Calculated properties

NiCo₃Si₈ (No. 65) by GGA-PBEsol -> cell volume per atom 12.6 Å³ per atom
Ta2MoHg (Fm-3m) by GGA-PBE -> cell volume per atom 18.1 Å³ per atom
Re₂YSiC (No. 63), at 4 GPa by GGA-PBE -> cell volume per atom 15.4 Å³ per atom
BaFCl (P4/nmm), -1.5% biaxial strain in the (100) plane by GGA-PBEsol -> cell volume per atom 22.1 Å³ per atom [experiment: unstrained BaFCl (P4/nmm): volume 23.56 Å³/atom (diffraction)]
SnNiCuAu (No. 216) by PET-OMat-S (machine-learned potential) -> cell volume per atom 15.8 Å³ per atom
SiGe (Pmma) by GFN1-xTB (tight binding) -> cell volume per atom 23.1 Å³ per atom
TiSiC2 (R3m), -1% biaxial strain in the (0001) plane by r²SCAN -> cell volume per atom 11.5 Å³ per atom
In₂BN₃ (No. 36) by GGA-PBEsol -> cell volume per atom 11.3 Å³ per atom
beta-gallium oxide (No. 12), (001) biaxial strain, ε = +3% by GFN1-xTB (tight binding) -> cell volume per atom 11.7 Å³ per atom [experiment: unstrained Ga2O3 (C2/m): volume 10.44 Å³/atom (273 K, diffraction)]
Nb₅CN₄ (No. 187), at 3 GPa by GGA-PBEsol -> cell volume per atom 10.7 Å³ per atom
C7Sn (Cm) by GFN1-xTB (tight binding) (remark: doubtful: it relaxed to a cell whose proportions differ from the given one's by over 8%) -> cell volume per atom 9.1 Å³ per atom
AlGaInN₃ (No. 44), (001) biaxial strain, ε = +3.6% by PET-OMat-S (machine-learned potential) -> cell volume per atom 13.0 Å³ per atom
rubidium graphite (No. 191) by GGA-PBEsol -> cell volume per atom 13.2 Å³ per atom
fluorite-type magnesium fluoride by GGA-PBE -> cell volume per atom 10.4 Å³ per atom [experiment: MgF2 (P42/mnm): volume 10.87 Å³/atom (diffraction)]
β-Y2Si2O7 (C2/m), +0.5% uniaxial strain along [001] by MACE-MPA-0 (machine-learned potential) -> cell volume per atom 13.5 Å³ per atom [experiment: unstrained Y2Si2O7 (C2/m): volume 12.92 Å³/atom (280 K, diffraction)]
SnIn₇Ag₄ (No. 215) by MACE-MPA-0 (machine-learned potential) -> cell volume per atom 25.4 Å³ per atom